DFT results

| Formula | Space group | System | Method | Remark | Result | observed |
|---|---|---|---|---|---|---|
| GeHfO₄ | P-4m2 | - | DFT (r2SCAN) | - | effective mass of electrons 0.29 m0 | - |
| LaO₃Sc | R-3c | under an applied pressure of 6 GPa | SCAN | - | cell volume per atom 12.8 A^3/atom | LaO3Sc (Pnma) at ambient pressure: volume 13.31 Å³/atom (diffraction) |
| PtSeTe | P-6m2 | - | rev-vdW-DF2 | - | mass density 9.590 g/cm^3; average nearest-neighbor distance ⟨dNN⟩ 2.662 angstrom; a-axis length 3.726 angstrom; c-axis lattice parameter 11.57 angstrom; average nearest-neighbor distance at the 6-coordinate Pt site 2.662 angstrom | - |
| Hf2Ti3CN4 | R3m | -3% biaxial strain in the (0001) plane | MACE-MPA-0 (machine-learned potential) | - | energy difference ΔE with respect to the unstrained lattice 32.87 meV/atom; average in-plane stress (σxx + σyy)/2 (tensile > 0) -17.11 GPa | - |
| ordered Cd₀.₂₅Zn₀.₇₅Se₀.₁₂₅S₀.₆₂₅Te₀.₂₅ | Cmm2 | ε_biax = +1% in the (001) plane | PBE+D3 | - | effective mass of electrons 0.12 m0 | - |
| ordered Ba₀.₅Ca₀.₅ | Pm-3m | - | DFT (r2SCAN) | - | lowest q = 0 optical phonon frequency ν_opt (minus sign if imaginary) 124.5 1/cm | - |
| GaInO₃ | R32 | - | HSE06@PBE | - | calculated E_gap 3.20 eV | GaInO3 (β-Ga2O3 type, C2/m): band gap 3.3 eV (approximate) |
| hawleyite (CdS) | - | +2% uniaxial deformation along [111] | SevenNet-l3i5 (machine-learned potential) | without LO-TO splitting | highest Γ-point phonon frequency 212 1/cm | CdS (F-43m): highest zone-centre phonon 246 cm⁻¹ (film, 4.1 nm, 100 K, in situ resonant Raman) |
| ordered In₀.₇₅Ga₀.₂₅Se | P3m1 | ε_biax = -0.5% in the (0001) plane | rev-vdW-DF2 | - | cell volume per atom 28.6 A^3/atom | - |
| IrSn4 | Ccce | - | DFT-PBE | - | electronic density of states near the Fermi level (within about 0.2 eV) 0.415 states/eV per atom | - |
| CeS₆Sr₂W | P4/mmm | - | DFT-PBEsol | - | electronic density of states near the Fermi level (within about 0.2 eV) 0.474 states/eV per atom; spin polarization near the Fermi level -0.15 % | - |
| HfPtSi | F-43m | +1% uniaxial deformation along [001] | PET-OMAD-S+D3(BJ) (machine-learned potential) | - | energy difference ΔE with respect to the unstrained lattice 0.820 meV/atom; tension-positive uniaxial stress 1.448 GPa | - |
| MnNi2Ge2 | Cmcm | -2% biaxial strain in the (100) plane | DFT (LDA) | doubtful | electronic density of states near the Fermi level (within about 0.2 eV) 1.444 states/eV per atom; energy difference ΔE with respect to the unstrained lattice 7.045 meV/atom; average in-plane stress (σxx + σyy)/2 (tensile > 0) -4.417 GPa | - |
| CoNiSi₄ | R-3m | ε_biax = +3% in the (0001) plane | DFT-PBEsol | doubtful | lattice strain Δd/d0 of the (0001) planes -1.730 % | - |
| As₅Ga₃In₄P₂ | R3m | ε_biax = -1.2% in the (0001) plane | DFT-PBE | - | lattice strain Δd/d0 of the (0001) planes 0.623 % | - |
| rutile O₂Sn | - | ε_biax = -1.6% in the (001) plane | DFT-PBE | - | cell volume per atom 12.3 A^3/atom | unstrained O2Sn (P42/mnm): volume 11.92 Å³/atom (diffraction) |
| Pt3CoGe2Si2 | Pm | - | DFT-PBEsol | - | enthalpy of formation -0.59 eV per atom | - |
| B₂NP | C2/m | - | DFT (LDA) | - | effective mass of electrons 0.25 m0 | - |
| PbTi2SnO6 | P4/mmm | - | DFT-PBEsol | - | hole conductivity effective mass (directional harmonic mean) 0.386 m0 | - |
| Al₂NiPt | Pmn2₁ | ε_biax = -3% in the (100) plane | DFT-PBEsol | - | longest Pt bond length in the first coordination shell 2.704 angstrom; lattice strain Δd/d0 of the (100) planes 2.591 % | - |
| ordered In₀.₂₅Ga₀.₇₅As | R3m | - | DFT-PBE | - | mass density 5.141 g/cm^3; average nearest-neighbor distance ⟨dNN⟩ 2.506 angstrom; a-axis length 4.143 angstrom; c-axis lattice parameter 40.65 angstrom; average nearest-neighbor distance at the 4-coordinate As site 2.540 angstrom | - |
| Ag₃CdNiSe₄ | P-43m | - | DFT-PBE | - | electronic density of states near the Fermi level (within about 0.2 eV) 0.706 states/eV per atom; spin polarization near the Fermi level 6.51 %; highest spin magnetic moment among all atomic sites 0.670 μ_B | - |
| CNNi₈ | P4/mmm | FM spin arrangement | DFT (LDA) | - | electronic density of states near the Fermi level (within about 0.2 eV) 1.608 states/eV per atom; spin polarization near the Fermi level -34.94 %; highest spin magnetic moment among all atomic sites 0.588 μ_B | - |
| MoSTe | R3m | ε_biax = -1.5% in the (0001) plane | PBE+D3(BJ) | without LO-TO splitting | highest Γ-point phonon frequency 418 1/cm | - |